First-principles data

Experiment gives ScCuS2 (P3m1) at ambient pressure a band gap of 1.8 eV (optical absorption). ScCuS$_{2}$ (No. 156) (at 3 GPa) was studied in r²SCANh, where its theoretical E$_{gap}$ equals 1.73 eV. BiAlPAs (No. 156) was studied in PET-OMAD-S (machine-learned potential), where its E$_{f}$ equals -0.01 eV/atom. Within LDA, ordered Sn$_{0.25}$Ge$_{0.75}$ (No. 115) (P-4m2 order) is found to have a theoretical E$_{gap}$ of 0.00 eV. CuAu-ordered In$_{0.5}$Ga$_{0.5}$Sb was studied in LDA, where its softest optical mode frequency at q = 0 (negative if unstable) equals 44.05 cm-1.